Calculated properties

orthorhombic SnSrTi2O6 [Amm2]
functional: TPSS
reciprocal of the direction-averaged inverse hole effective mass: 1.525 m0

Ba5P4 [Pnma], -0.8% uniaxial strain along [001]
functional: DFT (PBE)
computed band-gap energy: 0.86 eV

zinc-blende InP [F-43m], -1% biaxial strain in the (001) plane
functional: GFN1-xTB (tight binding)
remark: without LO-TO splitting
ω_max(Γ): 338 cm^-1
experiment: unstrained InP (zinc blende (B3), F-43m): highest zone-centre phonon = 306.9 cm⁻¹ (confocal micro-Raman)

hexagonal Ge3Si3N8 [P-6], +3% strain along the [0001] axis, no transverse cell relaxation
functional: PBE+D3(BJ)
reciprocal of the direction-averaged inverse hole effective mass: 1.162 m0

triclinic GaAl2BN4 [P1]
functional: PET-MAD-S 1.6 (machine-learned potential)
remark: doubtful: the cells may differ in a second way, such as a distortion that only some of them made, so their differences needn't come from the stated change
bulk elastic modulus: 198 GPa

orthorhombic V4CN3 [Cmmm]
functional: DFT-LDA
bulk elastic modulus: 345 GPa

MgZn2O3 [I-4m2]
functional: GW (G0W0 from PBE)
computed band-gap energy: 2.97 eV
experiment: MgZn2O3 (alloy, P63mc): band gap = 3.99 eV (film, optical transmission)

Sc4YN5 [I4/mmm]
functional: DFT (PBEsol)
E_f: -2.00 eV/atom

rhombohedral MgSnN2 (magnesium tin nitride) [R3m]
functional: r2SCAN meta-GGA
remark: doubtful: the gap is so narrow that the bands may be crossed or inverted
computed E_g (direct): 0.023 eV
experiment: MgSnN2 (alloy, Fm-3m): band gap = 2.3 eV

SiO2 [Fddd]
functional: r2SCAN meta-GGA
computed E_g (direct): 6.321 eV
experiment: SiO2 (P42/mnm): optical gap = 8.75 eV (single crystal, 290 K, optical absorption threshold)

monoclinic HfTi2MoSi8 [Pm]
functional: DFT (PBEsol)
mean atomic volume: 14.4 Å^3/atom

hexagonal MnNiAl [P6_3/mmc], -1% [1-100] uniaxial strain
functional: PET-OMat-S (machine-learned potential)
mean atomic volume: 12.5 Å^3/atom